DFT results

Boltzmann equation in the hybrid HSE06 predicts that Sn2GeRuS4 [Cmc21] (temperature: 300) has a HSE06 lattice thermal conductivity κ_lat at 300 K, averaged over x, y and z of 4.3 W/m·K, a LTC in the most thermally resistive direction at 300 K from the phonon Boltzmann equation at the HSE06 level of 3.75 W/m·K, a κL anisotropy (max/min) at 300 K from the HSE06 phonon BTE of 1.24, an average phonon linewidth as a percentage of frequency at 300 K from a BTE calculation at the HSE06 level of 1.50 % and a relative coherence contribution to the lattice thermal conductivity at 300 K (BTE, HSE06) of 3.00 %.

Boltzmann equation in the hybrid HSE06 gives GaAlN₂ [#156] (temperature: 300) a HSE06 lattice thermal conductivity κ_lat at 300 K, averaged over x, y and z of 191.6 W/m·K, a LTC in the most thermally resistive direction at 300 K from the phonon Boltzmann equation at the HSE06 level of 140.43 W/m·K, a κL anisotropy (max/min) at 300 K from the HSE06 phonon BTE of 1.55, an average phonon linewidth as a percentage of frequency at 300 K from a BTE calculation at the HSE06 level of 0.30 % and a relative coherence contribution to the lattice thermal conductivity at 300 K (BTE, HSE06) of 0.02 %.

Boltzmann equation in the hybrid HSE06 predicts that delafossite copper scandium oxide [#166] (temperature: 300) has a HSE06 lattice thermal conductivity κ_lat at 300 K, averaged over x, y and z of 32.5 W/m·K, a LTC in the most thermally resistive direction at 300 K from the phonon Boltzmann equation at the HSE06 level of 25.09 W/m·K, a κL anisotropy (max/min) at 300 K from the HSE06 phonon BTE of 1.88, an average phonon linewidth as a percentage of frequency at 300 K from a BTE calculation at the HSE06 level of 1.17 % and a relative coherence contribution to the lattice thermal conductivity at 300 K (BTE, HSE06) of 0.46 %.

Boltzmann equation in the hybrid HSE06 predicts that Cu₃Ta₇O₁₉ [#2] (temperature: 300) has a HSE06 lattice thermal conductivity κ_lat at 300 K, averaged over x, y and z of 3.43 W/m·K, a LTC in the most thermally resistive direction at 300 K from the phonon Boltzmann equation at the HSE06 level of 2.84 W/m·K, a κL anisotropy (max/min) at 300 K from the HSE06 phonon BTE of 1.45, a mean fractional phonon linewidth ⟨Γ/ω⟩ at T = 300 K from HSE06 of 2.8 % and a relative coherence contribution to the lattice thermal conductivity at 300 K (BTE, HSE06) of 21.95 %.

Boltzmann equation in the hybrid HSE06 predicts that LiCo₄AlO₈ [#216] (temperature: 300) has a HSE06 lattice thermal conductivity κ_lat at 300 K, averaged over x, y and z of 77.5 W/m·K, a LTC in the most thermally resistive direction at 300 K from the phonon Boltzmann equation at the HSE06 level of 77.49 W/m·K, a κL anisotropy (max/min) at 300 K from the HSE06 phonon BTE of 1.00, an average phonon linewidth as a percentage of frequency at 300 K from a BTE calculation at the HSE06 level of 0.26 % and a relative coherence contribution to the lattice thermal conductivity at 300 K (BTE, HSE06) of 0.53 %.

Boltzmann equation in the hybrid HSE06 gives cubic perovskite potassium metatantalate (temperature: 300) a HSE06 lattice thermal conductivity κ_lat at 300 K, averaged over x, y and z of 6.6 W/m·K, a LTC in the most thermally resistive direction at 300 K from the phonon Boltzmann equation at the HSE06 level of 6.57 W/m·K, a κL anisotropy (max/min) at 300 K from the HSE06 phonon BTE of 1.00, an average phonon linewidth as a percentage of frequency at 300 K from a BTE calculation at the HSE06 level of 4.34 % and a relative coherence contribution to the lattice thermal conductivity at 300 K (BTE, HSE06) of 10.89 %. In the lab, KTaO3 (Pm-3m) shows a thermal conductivity of 13.1 W/(m K) (300 K).

Boltzmann equation in the hybrid HSE06 predicts that Ni(BrO3)2 [P3] (temperature: 300) (remark: without scattering by spins) has a HSE06 lattice thermal conductivity κ_lat at 300 K, averaged over x, y and z of 1.07 W/m·K, a LTC in the most thermally resistive direction at 300 K from the phonon Boltzmann equation at the HSE06 level of 0.63 W/m·K and a κL anisotropy (max/min) at 300 K from the HSE06 phonon BTE of 2.06.

Boltzmann equation in the hybrid HSE06 predicts that NbSbO₅ [#5] (temperature: 300) has a HSE06 lattice thermal conductivity κ_lat at 300 K, averaged over x, y and z of 11.6 W/m·K, a LTC in the most thermally resistive direction at 300 K from the phonon Boltzmann equation at the HSE06 level of 8.56 W/m·K, a κL anisotropy (max/min) at 300 K from the HSE06 phonon BTE of 1.70, an average phonon linewidth as a percentage of frequency at 300 K from a BTE calculation at the HSE06 level of 1.30 % and a relative coherence contribution to the lattice thermal conductivity at 300 K (BTE, HSE06) of 3.00 %.

Boltzmann equation in the hybrid HSE06 predicts that GeSi [R-3m] (temperature: 300) has a HSE06 lattice thermal conductivity κ_lat at 300 K, averaged over x, y and z of 91.1 W/m·K, a LTC in the most thermally resistive direction at 300 K from the phonon Boltzmann equation at the HSE06 level of 83.68 W/m·K, a κL anisotropy (max/min) at 300 K from the HSE06 phonon BTE of 1.13, an average phonon linewidth as a percentage of frequency at 300 K from a BTE calculation at the HSE06 level of 0.33 % and a relative coherence contribution to the lattice thermal conductivity at 300 K (BTE, HSE06) of 0.13 %.

Boltzmann equation in the hybrid HSE06 gives Cu₂BeSiS₄ [#82] (temperature: 300) a HSE06 lattice thermal conductivity κ_lat at 300 K, averaged over x, y and z of 6.8 W/m·K, a LTC in the most thermally resistive direction at 300 K from the phonon Boltzmann equation at the HSE06 level of 6.66 W/m·K, a κL anisotropy (max/min) at 300 K from the HSE06 phonon BTE of 1.06, an average phonon linewidth as a percentage of frequency at 300 K from a BTE calculation at the HSE06 level of 2.40 % and a relative coherence contribution to the lattice thermal conductivity at 300 K (BTE, HSE06) of 2.15 %.

Boltzmann equation in the hybrid HSE06 predicts that ilmenite-type magnesium metagermanate [#148] (temperature: 300) has a HSE06 lattice thermal conductivity κ_lat at 300 K, averaged over x, y and z of 16.3 W/m·K, a LTC in the most thermally resistive direction at 300 K from the phonon Boltzmann equation at the HSE06 level of 13.89 W/m·K, a κL anisotropy (max/min) at 300 K from the HSE06 phonon BTE of 1.26, an average phonon linewidth as a percentage of frequency at 300 K from a BTE calculation at the HSE06 level of 1.21 % and a relative coherence contribution to the lattice thermal conductivity at 300 K (BTE, HSE06) of 2.30 %.

Boltzmann equation in the hybrid HSE06 predicts that Mg₁₂Se₂S₂₁ [#143] (temperature: 300) has a HSE06 lattice thermal conductivity κ_lat at 300 K, averaged over x, y and z of 1.62 W/m·K, a LTC in the most thermally resistive direction at 300 K from the phonon Boltzmann equation at the HSE06 level of 1.61 W/m·K, a κL anisotropy (max/min) at 300 K from the HSE06 phonon BTE of 1.01, an average phonon linewidth as a percentage of frequency at 300 K from a BTE calculation at the HSE06 level of 3.10 % and a relative coherence contribution to the lattice thermal conductivity at 300 K (BTE, HSE06) of 41.12 %.

Boltzmann equation in the hybrid HSE06 gives RhSbO₄ [#109] (temperature: 300) a HSE06 lattice thermal conductivity κ_lat at 300 K, averaged over x, y and z of 42.9 W/m·K, a LTC in the most thermally resistive direction at 300 K from the phonon Boltzmann equation at the HSE06 level of 34.88 W/m·K, a κL anisotropy (max/min) at 300 K from the HSE06 phonon BTE of 1.69, an average phonon linewidth as a percentage of frequency at 300 K from a BTE calculation at the HSE06 level of 0.48 % and a relative coherence contribution to the lattice thermal conductivity at 300 K (BTE, HSE06) of 1.70 %.

Boltzmann equation in the hybrid HSE06 predicts that Y₂WN₄ [#62] (temperature: 300) has a HSE06 lattice thermal conductivity κ_lat at 300 K, averaged over x, y and z of 7.77 W/m·K, a LTC in the most thermally resistive direction at 300 K from the phonon Boltzmann equation at the HSE06 level of 5.13 W/m·K, a κL anisotropy (max/min) at 300 K from the HSE06 phonon BTE of 1.86, a mean fractional phonon linewidth ⟨Γ/ω⟩ at T = 300 K from HSE06 of 1.7 % and a relative coherence contribution to the lattice thermal conductivity at 300 K (BTE, HSE06) of 3.73 %.

Boltzmann equation in the hybrid HSE06 gives ZnMn₂WN₄ [#121] (temperature: 300) (remark: without scattering by spins) a HSE06 lattice thermal conductivity κ_lat at 300 K, averaged over x, y and z of 30.4 W/m·K, a LTC in the most thermally resistive direction at 300 K from the phonon Boltzmann equation at the HSE06 level of 26.42 W/m·K and a κL anisotropy (max/min) at 300 K from the HSE06 phonon BTE of 1.23.

Boltzmann equation in the hybrid HSE06 gives BeB₂O₄ [#148] (temperature: 300) a HSE06 lattice thermal conductivity κ_lat at 300 K, averaged over x, y and z of 100.1 W/m·K, a LTC in the most thermally resistive direction at 300 K from the phonon Boltzmann equation at the HSE06 level of 83.62 W/m·K, a κL anisotropy (max/min) at 300 K from the HSE06 phonon BTE of 1.59, an average phonon linewidth as a percentage of frequency at 300 K from a BTE calculation at the HSE06 level of 0.21 % and a relative coherence contribution to the lattice thermal conductivity at 300 K (BTE, HSE06) of 1.15 %.

Boltzmann equation in the hybrid HSE06 predicts that AlGeO₃ [#162] (temperature: 300) has a HSE06 lattice thermal conductivity κ_lat at 300 K, averaged over x, y and z of 44.6 W/m·K, a LTC in the most thermally resistive direction at 300 K from the phonon Boltzmann equation at the HSE06 level of 33.10 W/m·K, a κL anisotropy (max/min) at 300 K from the HSE06 phonon BTE of 1.52, an average phonon linewidth as a percentage of frequency at 300 K from a BTE calculation at the HSE06 level of 0.59 % and a relative coherence contribution to the lattice thermal conductivity at 300 K (BTE, HSE06) of 1.17 %.

Boltzmann equation in the hybrid HSE06 predicts that NaZnSb [Pbca] (temperature: 300) has a HSE06 lattice thermal conductivity κ_lat at 300 K, averaged over x, y and z of 1.36 W/m·K, a LTC in the most thermally resistive direction at 300 K from the phonon Boltzmann equation at the HSE06 level of 1.31 W/m·K, a κL anisotropy (max/min) at 300 K from the HSE06 phonon BTE of 1.11, an average phonon linewidth as a percentage of frequency at 300 K from a BTE calculation at the HSE06 level of 3.20 % and a relative coherence contribution to the lattice thermal conductivity at 300 K (BTE, HSE06) of 18.00 %. In the lab, NaZnSb (P4/nmm) shows a thermal conductivity of 1.5 W/(m K) (polycrystal, 100% dense, 295 K, less the electrons' part, total less Wiedemann-Franz part).

Boltzmann equation in the hybrid HSE06 gives Re2Fe3Si8 [I41/a] (temperature: 300) a HSE06 lattice thermal conductivity κ_lat at 300 K, averaged over x, y and z of 9.35 W/m·K, a LTC in the most thermally resistive direction at 300 K from the phonon Boltzmann equation at the HSE06 level of 7.51 W/m·K, a κL anisotropy (max/min) at 300 K from the HSE06 phonon BTE of 1.37, a mean fractional phonon linewidth ⟨Γ/ω⟩ at T = 300 K from HSE06 of 1.0 % and a relative coherence contribution to the lattice thermal conductivity at 300 K (BTE, HSE06) of 4.99 %.

Boltzmann equation in the hybrid HSE06 predicts that Be₄TeO₇ [#186] (temperature: 300) has a HSE06 lattice thermal conductivity κ_lat at 300 K, averaged over x, y and z of 59.0 W/m·K, a LTC in the most thermally resistive direction at 300 K from the phonon Boltzmann equation at the HSE06 level of 52.17 W/m·K, a κL anisotropy (max/min) at 300 K from the HSE06 phonon BTE of 1.20, an average phonon linewidth as a percentage of frequency at 300 K from a BTE calculation at the HSE06 level of 0.30 % and a relative coherence contribution to the lattice thermal conductivity at 300 K (BTE, HSE06) of 1.00 %.